Simulation summary

1. aluminium phosphate (AlPO4) in I-4, (100) surface, 5.1 Å thick film: HSE06@PBE electron affinity 2.5 eV
2. TaC, (001) film, about 9 Å thick: PBEsol near-Fermi-level density of states (DOS, window half-width ≈ 0.2 eV) 0.317 states/eV per atom
3. PbSnO2 (lead tin oxide) in P4mm: MACE-MPA-0 (machine-learned potential) (remark: doubtful: it includes the strain energy of another functional's geometry) enthalpy of formation -1.3 eV/atom
4. MoGeSi in Cmmm, (100) surface, 4.6 Å thick film: optB88-vdW (remark: doubtful: it includes the strain energy of another functional's geometry) γ_surf 1.9 J/m^2
5. La4Ru2MnFeSi4 in I-42m: PBEsol magnetic moment 0.2 Bohr magnetons per atom
6. TiPdSi2 in Pmc21, (010) surface, 4.8 Å film: r2SCAN electron affinity 4.5 eV
7. HfPN3 in Amm2, As atom occupying a P lattice site, 1 in every 6 substituted: LDA (remark: doubtful: it includes the strain energy of another functional's geometry) substitution energy 2.6 eV
8. Ni2InSb in Pmn21, (100) surface, 5.7 Å film: LDA (remark: doubtful: it includes the strain energy of another functional's geometry) γ_surf 1.5 J/m^2
9. Co-Ni-Cu compound CoNi2Cu in P4mm: PBE cell parameter a 2.493 Å, c 7.170 Å, ρ_calc 8.938 g/cc, average nearest-neighbour interatomic distance 2.479 Å, minimum distance between any two atoms 2.465 Å
10. Ti2ZrNbO8 in C222: PBE volume 13 Å³/atom
11. MnCoPtNi in Pmm2: PBE magnetic moment 1.5 Bohr magnetons per atom
12. Cd2SeS in P-4m2: PBE+D3 volume 27 Å³/atom
13. lanthanum yttrium oxide (LaYO3) in P3m1: r2SCAN theoretical largest Eg near the Fermi energy 4.523 eV, theoretical HOMO-LUMO energy gap ΔEHL 4.523 eV
14. HfZrWN3 (hafnium zirconium tungsten nitride) in Imm2, (010) surface, 6.7 Å thick film: PBE near-Fermi-level density of states (DOS, window half-width ≈ 0.2 eV) 0.491 states/eV per atom
15. Pd-Pt compound Pd3Pt5 in I4/mmm: EAM (force field) volume 15 Å³/atom
16. phoenicochroite (CrPb2O5), neutral Cr-on-Pb antisite (5-fold site), 32-atom supercell: r2SCAN+rVV10 theoretical largest Eg near the Fermi energy 0.827 eV, theoretical HOMO-LUMO energy gap ΔEHL 0.423 eV [expt.: CrPb2O5 (C2/m): band gap = 2.4 eV (film, spectral photoconductivity)]
17. tungsten semicarbide (W2C) in P-31m, Cl atom occupying a C lattice site (site 1 of 2), 1 in every 9 substituted: r2SCAN near-Fermi-level density of states (DOS, window half-width ≈ 0.4 eV) 0.518 states/eV per atom
18. CaHfSi2 (calcium hafnium silicide) in Amm2, (010) surface, 8.0 Å thick film: PBEsol electron work function 3.2 eV
19. Ti2CO2 in I-4m2: MACE-MPA-0 (machine-learned potential) (remark: doubtful: it relaxed to a cell whose proportions differ from the given one's by over 8%) volume 12 Å³/atom
20. SrPdAuGe2 (strontium palladium gold germanide) in F222: r2SCAN theoretical bandgap energy 0.0 eV
21. Li2CuP (lithium copper phosphide) in P63/mmc, Pb atom occupying a Li lattice site, 1 in every 16 substituted: r2SCAN near-Fermi-level density of states (DOS, window half-width ≈ 0.4 eV) 0.103 states/eV per atom
22. rock-salt zinc(II) oxide in Fm-3m, (001) surface, 4.3 Å thick film: PBE+D3(BJ) VBM depth below vacuum 5.2 eV [expt.: ZnO (P63mc): ionisation energy = 7.92 eV]
23. BiSb3Te6 in Pm, freestanding sheet, 2L: PBE+D3 electron affinity 4.2 eV
24. LuCu5 in I-4m2, Zr substituting for Lu, under -2% of biaxial strain in the (001) plane, 1 in 4: PBE near-Fermi-level density of states (DOS, window half-width ≈ 0.4 eV) 0.447 states/eV per atom
25. LiLa2RuO6 (lithium lanthanum ruthenium oxide) in P21/c, (010) surface, 11.6 Å thick film: PBE (remark: not the ground state) electron affinity 4.5 eV
26. ReO3-type tungsten(VI) oxide: PET-OMAD-S (machine-learned potential) volume 14 Å³/atom [expt.: WO3 (P21/c): volume = 13.22 Å³/atom (diffraction)]
27. ordered RuP0.5Sb0.5 in Pmn21: PBE volume 16 Å³/atom
28. InGaSb2 in P3m1: PET-OMAD-S (machine-learned potential) volume 32 Å³/atom
29. ordered Sc2S1.5Se1.5, Cd atom occupying a Sc lattice site (next to 4 S and 2 Se) in a sheet, 1 in every 8 substituted: PBE (remark: doubtful) electron work function 6.4 eV
30. K-In-Ga compound KIn2Ga2 in I4/mmm, (100) surface, 9.2 Å thick film: PBE (remark: doubtful) near-Fermi-level density of states (DOS, window half-width ≈ 0.2 eV) 0.457 states/eV per atom
31. tetragonal STO, Ni atom occupying a Ti lattice site, 1 in every 8 substituted: PBEsol substitution energy 8.1 eV
32. ordered TiGe0.5Si1.5 in P2/c, (010) surface, 8.3 Å thick film: PBEsol theoretical bandgap energy 0.0 eV